Sr2NiSi3 [Pmm2, #25]
functional: HSE06
remark: without LO-TO splitting
highest Γ-point phonon frequency: 444 cm^-1

wurtzite BeTe [P63mc], at 4 GPa
functional: HSE06
remark: without LO-TO splitting
highest Γ-point phonon frequency: 552 cm^-1
experimental value: BeTe (F-43m): highest zone-centre phonon = 461 cm⁻¹ (film, Raman scattering)

ScSbO4 [Cmmm, #65]
functional: r2SCAN
remark: without LO-TO splitting
highest Γ-point phonon frequency: 779 cm^-1

CrAl2 [P6/mmm, #191]
functional: HSE06
remark: without LO-TO splitting
highest Γ-point phonon frequency: 453 cm^-1

SnSTe [F-43m, #216]
functional: PET-OMat-S (machine-learned potential)
remark: without LO-TO splitting
highest Γ-point phonon frequency: 286 cm^-1

CuGePTe [R3m]
functional: PBEsol
remark: without LO-TO splitting
highest Γ-point phonon frequency: 350 cm^-1

Zr2Ti3Ir [R-3m, #166]
functional: PBEsol
remark: without LO-TO splitting
highest Γ-point phonon frequency: 346 cm^-1

Mo2RhAl [Pmmm, #47]
functional: PBEsol
remark: without LO-TO splitting
highest Γ-point phonon frequency: 348 cm^-1

ordered Ba0.5Ca0.5F [R-3m, #166], +0.8% uniaxial strain along [11-20]
functional: SevenNet-l3i5+D3(BJ) (machine-learned potential)
remark: without LO-TO splitting
highest Γ-point phonon frequency: 320 cm^-1

YAlO3 [Pnma], -0.8% biaxial strain in the (001) plane
functional: PBEsol
remark: without LO-TO splitting
highest Γ-point phonon frequency: 730 cm^-1

KAgSe [Cmcm, #63]
functional: PBEsol
remark: without LO-TO splitting
highest Γ-point phonon frequency: 251 cm^-1

4Hb-TaS2
functional: r²SCAN+D3(BJ)
remark: without LO-TO splitting
highest Γ-point phonon frequency: 400 cm^-1
experimental value: TaS2 (2H, P63/mmc): highest zone-centre phonon = 404 cm⁻¹ (single crystal, 300 K, Raman spectroscopy)

HfV2N [P4/nmm], on the lattice of TiV2N
functional: PBEsol
remark: without LO-TO splitting
highest Γ-point phonon frequency: 672 cm^-1

La2CoSn [R3m, #160]
functional: PBEsol
remark: without LO-TO splitting
highest Γ-point phonon frequency: 191 cm^-1

Al2GaB2P5 [Cm], +1.5% uniaxial strain along [010]
functional: r2SCAN
remark: without LO-TO splitting
highest Γ-point phonon frequency: 688 cm^-1

RhAl2In [I-4m2, #119]
functional: PBEsol
remark: without LO-TO splitting
highest Γ-point phonon frequency: 304 cm^-1

Mg2Ti2Pd [I4/mmm, #139]
functional: PET-OMAD-S (machine-learned potential)
remark: without LO-TO splitting
highest Γ-point phonon frequency: 252 cm^-1

Y2Ru2Zn [Immm, #71], +3.6% shear strain between [010] and [100]
functional: HSE06
remark: without LO-TO splitting
highest Γ-point phonon frequency: 208 cm^-1

TaS2H [R3m, #160]
functional: MACE-MPA-0+D3(BJ) (machine-learned potential)
remark: without LO-TO splitting
highest Γ-point phonon frequency: 1460 cm^-1

MgZnSe2 [R-3m], -1% biaxial strain in the (0001) plane
functional: PBEsol
remark: without LO-TO splitting
highest Γ-point phonon frequency: 274 cm^-1

Na2LaBiS4 [P2/m, #10], +1.5% uniaxial strain along [100]
functional: r2SCAN
remark: without LO-TO splitting
highest Γ-point phonon frequency: 263 cm^-1

Ta2Ti3Ir [R-3m, #166]
functional: PBEsol
remark: without LO-TO splitting
highest Γ-point phonon frequency: 429 cm^-1

Ca2IrCdC [P4/mmm, #123]
functional: HSEsol
remark: without LO-TO splitting
highest Γ-point phonon frequency: 755 cm^-1

Pb2ZnSn3Se6 [C2/m], on the lattice of Pb2CdSn3Se6
functional: MACE-MPA-0 (machine-learned potential)
remark: without LO-TO splitting
highest Γ-point phonon frequency: 241 cm^-1